compound; symmetry; case; functional; result; expt.
CaMn4Ge6 (calcium manganese germanide); I-42m; (001) surface plane, t_film = 13.1 Å; r²SCAN; "average DOS within approximately ±0.2 eV of the Fermi level 0.406 states/eV per atom; spin polarization near the Fermi level -20.07 %; maximum local spin moment 3.695 Bohr magnetons"; -
MgZnIn2Si2N6; P1; -; PET-MAD-S 1.6 (machine-learned potential); "VRH shear modulus G 89.77 GPa; Hill-averaged Young's modulus 228.6 GPa; highest Gamma-point phonon wavenumber of the calculated cell 880.6 cm-1; alloy formation enthalpy from the Cc parent compounds ZnInSiN3 and MgInSiN3 1.552 meV/atom; isotropic Poisson ratio (VRH) 0.273; polycrystalline longitudinal elastic wave velocity v_l 7.356 km s⁻¹"; -
Ba-Ca-Pt-Cu compound BaCa3Pt6Cu2; R3m; -; SevenNet-0 (machine-learned potential); "VRH shear modulus G 32.47 GPa; Hill-averaged Young's modulus 89.07 GPa; highest Gamma-point phonon wavenumber of the calculated cell 214.7 cm-1; alloy formation enthalpy from the R-3m parent compounds Ca2Pt3Cu and Ba2Pt3Cu 17.16 meV/atom; isotropic Poisson ratio (VRH) 0.371; polycrystalline longitudinal elastic wave velocity v_l 3.776 km s⁻¹"; -
Ge4SeTe3(010); P2/c; t_film = 16.5 Å; GGA-PBEsol; γ_surf 0.35 J m-2; -
Ca-Mg-Rh compound Ca8Mg2Rh; C2/m; (001) surface plane, t_film = 6.7 Å; r²SCAN+SOC; average DOS within approximately ±0.2 eV of the Fermi level 0.953 states/eV per atom; -
NaBi2NbO6; P21/c; (010) surface, 6.0 Å film; HSE; γ_surf 0.42 J m-2; -
cadmium tin phosphide chalcopyrite; -; -; r²SCAN; "a-axis lattice constant 5.938 Å; c 11.58 Å"; a = 5.9, c = 11.52 Å
Mg4La2PtAg; Amm2; (110) surface, 3.9 Å film; r²SCAN; γ_surf 0.89 J m-2; -